DFT results

| Compound | Space group | lab value | Theory | Volume [Å³ per atom] |
|---|---|---|---|---|
| tetragonal YSc₂N₃ | P4/nmm, #129 | - | DFT-PBEsol | 12.3 |
| stishovite (silicon(IV) oxide) | - | volume 7.75 Å³/atom (diffraction) | SOGGA | 7.8 |
| rhombohedral Nb₂IrCo₃ | R-3m, #166 | - | DFT-r2SCAN | 13.3 |
| trigonal Pb₂GeBr₆ | P-31m, #162 | - | vdW-DF3-opt1 | 32.7 |
| trigonal CsLiTeCl₆ | P312, #149 | - | DFT-PBEsol | 32.5 |
| rhombohedral ordered AlAs₀.₅Sb₀.₅ | R-3m, #166 | - | DFT-PBEsol | 20.5 |
| tetragonal ordered Mg₀.₂₅Hg₀.₂₅Zn₀.₅Te | I-4, #82 | - | DFT-HSE06 | 31.6 |
| tetragonal Cd₂SnS₄ | I-42m, #121 | - | DFT-PBEsol | 25.8 |